Q: What does HSE06 hybrid DFT give for Al substituting for Sn (site 2 of 2) in SnSi2Ge3 in Pmm2 (1 in 8)?
A: The calculated largest spacing between adjacent energy levels near the Fermi level is 0.349 eV and the calculated gap between the highest occupied and lowest unoccupied levels is 0.000 eV.

Q: What does HSE06 hybrid DFT give for Pd substituting for Ag (site 4 of 4) in Ag4CdGe2S7 in Cc (1 in 8)?
A: The calculated largest spacing between adjacent energy levels near the Fermi level is 1.537 eV, the calculated gap between the highest occupied and lowest unoccupied levels is 1.537 eV, the cell spin magnetic moment is 1 Bohr magnetons and the max. atomic spin moment ms is 0.565 Bohr magnetons.

Q: What does HISS give for orthorhombic ZnGa₂SnN₄ in Pmm2?
A: The calculated largest spacing between adjacent energy levels near the Fermi level is 1.827 eV and the calculated gap between the highest occupied and lowest unoccupied levels is 1.827 eV.

Q: What does r²SCAN+D3(BJ)-ATM give for Si substituting for P (next to 3 Al and 1 In) in InAl7P2As6 in R3m (1 in 6)?
A: The calculated largest spacing between adjacent energy levels near the Fermi level is 1.511 eV and the calculated gap between the highest occupied and lowest unoccupied levels is 0.000 eV.

Task: estimate the r2SCAN meta-GGA result for trigonal SrBeSbH in P3m1.
Answer: calculated largest spacing between adjacent energy levels near the Fermi level 1.738 eV and calculated gap between the highest occupied and lowest unoccupied levels 1.738 eV

Task: estimate the HSE12 result for a P-for-Si substitution (P_Si) (next to 4 Si) in hexagonal GeSi₂ in P6₃/mmc (site fraction 1/24).
Answer: calculated largest spacing between adjacent energy levels near the Fermi level 0.412 eV, calculated gap between the highest occupied and lowest unoccupied levels 0.000 eV, cell spin magnetic moment 1 Bohr magnetons and max. atomic spin moment ms 0.040 Bohr magnetons

Experiment gives undoped BaZnOS (Cmcm) a band gap of 3.9 eV (powder, diffuse reflectance).
Task: estimate the vdW-DF-C09 result for a N-for-O substitution (N_O) in trigonal barium zinc oxysulfide (BaZnOS) in P3m1 (site fraction 1/9).
Answer: calculated largest spacing between adjacent energy levels near the Fermi level 1.267 eV and calculated gap between the highest occupied and lowest unoccupied levels 0.000 eV

Task: estimate the HSE06+D3(BJ) result for neutral Cl on the Br site (Cl_Br) in orthorhombic bromine monochloride (BrCl) in Cmcm (32-atom host supercell).
Answer: calculated largest spacing between adjacent energy levels near the Fermi level 2.993 eV and calculated gap between the highest occupied and lowest unoccupied levels 2.993 eV

Q: What does DFT-LDA give for monoclinic Sn₂InSbSe₅ in P2₁?
A: The calculated largest spacing between adjacent energy levels near the Fermi level is 0.763 eV and the calculated gap between the highest occupied and lowest unoccupied levels is 0.763 eV.

Task: estimate the DD-r²SCANH result for a S-for-Cl substitution (S_Cl) in tetragonal Cs₂OsO₂Cl₄ in I4/mmm (S doping level: 25%).
Answer: calculated largest spacing between adjacent energy levels near the Fermi level 4.264 eV, calculated gap between the highest occupied and lowest unoccupied levels 4.264 eV, cell spin magnetic moment 1 Bohr magnetons and max. atomic spin moment ms 0.519 Bohr magnetons

Q: What does HSE06 hybrid DFT give for O substituting for N (site 3 of 4) in CaMg2Al2N4 in Cm (3.12% O)?
A: The calculated largest spacing between adjacent energy levels near the Fermi level is 3.140 eV and the calculated gap between the highest occupied and lowest unoccupied levels is 0.000 eV.

Q: What does evGW0@r²SCAN give for BaMgLaRuO6 in I-4 (remark: not the ground state)?
A: The calculated largest spacing between adjacent energy levels near the Fermi level is 2.355 eV and the calculated gap between the highest occupied and lowest unoccupied levels is 2.355 eV.